Within PBEsol, Pb2DyTaO6 (space group C2) (remark: 4f moments left out) is found to have a net magnetic moment μ of 0.0 Bohr magnetons per atom.

Within r²SCAN, TcAsS (space group P-1) is found to have a net magnetic moment μ of 0.0 Bohr magnetons per atom.

Within optB86b-vdW, Sr4Bi2Te3I2 (space group R-3m) is found to have a net magnetic moment μ of 0.0 Bohr magnetons per atom.

ZrRuGe (space group P-62m) was studied in r²SCAN, where its net magnetic moment μ equals 0.0 Bohr magnetons per atom.

Within r²SCAN, PbTaSe2 (space group P-6m2) is found to have a net magnetic moment μ of 0.0 Bohr magnetons per atom.

Within r2SCAN+rVV10, cubic K3Sb (space group Fm-3m) is found to have a net magnetic moment μ of 0.0 Bohr magnetons per atom.

Within r²SCAN, TlAsTe2 (space group R-3m) is found to have a net magnetic moment μ of 0.0 Bohr magnetons per atom.

YZrN2 (space group R-3m) was studied in r²SCAN, where its net magnetic moment μ equals 0.0 Bohr magnetons per atom.

When FeNi (alloy, Fm-3m) is measured, the saturation moment per atom is 1.64 μB (magnetic induction). Within r²SCAN, L10 FeNi (space group P4/mmm) is found to have a net magnetic moment μ of 1.8 Bohr magnetons per atom.

CH2N2 (space group P2_1) was studied in r²SCAN, where its net magnetic moment μ equals 0.0 Bohr magnetons per atom.

Sm2VO4(PO4) (space group C2/m) was studied in r²SCAN (remark: 4f moments left out), where its net magnetic moment μ equals 0.0 Bohr magnetons per atom.

Within r²SCAN, niobia (Nb2O5) (space group I-4) is found to have a net magnetic moment μ of 0.0 Bohr magnetons per atom.